Simulation summary

crystal & symmetry & system & theory & volume [Å³ per atom] & experiment \\
\hline
SnBiSbSe4 & No. 119 & - & DFT-PBEsol & 28 & - \\
nickeline (NiAs) & No. 194 & biaxially strained by +1% in the (10-10) plane & DFT-PBE & 15 & unstrained NiAs (P63/mmc): volume 14.07 Å³/atom (diffraction) \\
MoSeTe & No. 164 & - & PBE+D3(BJ) & 22 & - \\
SiO2 & No. 139 & -1% uniaxial deformation along [100] & PET-OMAD-S (machine-learned potential) & 18 & unstrained SiO2 (P3221): volume 12.57 Å³/atom (diffraction) \\
Ni3AgAl4 & No. 65 & biaxially strained by -1.5% in the (001) plane & DFT-PBEsol & 13 & - \\
SbYS3 & R3c & at 0.5 GPa & DFT (LDA) & 24 & - \\
Li8SiGeO8 & No. 38 & -1.6% uniaxial deformation along [010] & PET-OMAD-S (machine-learned potential) & 9 & - \\
sphalerite (ZnS) & - & - & r2SCAN+D4 & 19 & volume 19.78 Å³/atom (diffraction) \\